First-principles data

Q: What does SevenNet-l3i5 (machine-learned potential) give for TaWGa6 in C2/m (remark: without LO-TO splitting)?
A: The highest zone-center phonon frequency is 210 cm-1.

Q: What does PET-OMAD-S (machine-learned potential) give for vanadium titanium germanide (VTiGe₂) in Cmmm (remark: without LO-TO splitting)?
A: The highest zone-center phonon frequency is 313 cm-1.

Q: What does vdW-DF-cx give for tantalum molybdenum telluride (TaMoTe₄) in Pm (remark: without LO-TO splitting)?
A: The highest zone-center phonon frequency is 253 cm-1.

Task: estimate the SevenNet-l3i5 (machine-learned potential) result for NiAgCu₂ intermetallic in R3m (remark: without LO-TO splitting).
Answer: highest zone-center phonon frequency 243 cm-1

Task: estimate the PET-MAD-S 1.6 (machine-learned potential) result for TiSiO₄ in F-43m (+2.4% shear deformation between [110] and [001]) (remark: without LO-TO splitting).
Answer: highest zone-center phonon frequency 1057 cm-1

Task: estimate the PBE+D4 result for gallium aluminum phosphide (GaAlP₂) in P-4m2 ((001) plane strained biaxially by +1.5%) (remark: without LO-TO splitting).
Answer: highest zone-center phonon frequency 445 cm-1

Task: estimate the DFT (PBE) result for strontium barium fluoride (SrBa₂F₆) in P-3m1 (remark: without LO-TO splitting).
Answer: highest zone-center phonon frequency 318 cm-1

Q: What does PET-OMat-S (machine-learned potential) give for FeCoNi intermetallic in I4mm (remark: without LO-TO splitting)?
A: The highest zone-center phonon frequency is 259 cm-1.

Task: estimate the DFT (PBEsol) result for GeSi₃ in P-4m2 ((001) plane strained biaxially by -1.5%) (remark: without LO-TO splitting).
Answer: highest zone-center phonon frequency 495 cm-1
As measured, Si0.75Ge0.25 (diamond-type random alloy, Fd-3m) has a highest zone-centre phonon of 502 cm⁻¹ (film, 300 K, Raman scattering).

Task: estimate the MEAM (force field) result for MnFeCo₂ intermetallic in P2/m (remark: without LO-TO splitting).
Answer: highest zone-center phonon frequency 290 cm-1

Task: estimate the PET-OMAD-S (machine-learned potential) result for hafnium molybdenum nitride (HfMoN) in P3m1 (remark: without LO-TO splitting).
Answer: highest zone-center phonon frequency 572 cm-1

Task: estimate the DFT (PBEsol) result for cesium thallium tin fluoride (CsTlSnF₆) in P3m1 (remark: without LO-TO splitting).
Answer: highest zone-center phonon frequency 541 cm-1

Task: estimate the DFT (PBEsol) result for K2Ag2SeTe in P4mm (+1.6% uniaxial strain along [001]) (remark: without LO-TO splitting).
Answer: highest zone-center phonon frequency 142 cm-1

Q: What does PET-MAD-S 1.6 (machine-learned potential) give for a two-dimensional (2D) nanosheet of titanium telluride (TiTe₂) (remark: without LO-TO splitting)?
A: The highest zone-center phonon frequency is 277 cm-1.

Q: What does MACE-MPA-0 (machine-learned potential) give for a sheet of NbCoTe2 (+1% biaxial strain in its plane) (remark: without LO-TO splitting)?
A: The highest zone-center phonon frequency is 247 cm-1.

Task: estimate the MACE-MPA-0 (machine-learned potential) result for barium aluminum niobium oxide (BaAl₂NbO₆) in R32 (remark: without LO-TO splitting).
Answer: highest zone-center phonon frequency 768 cm-1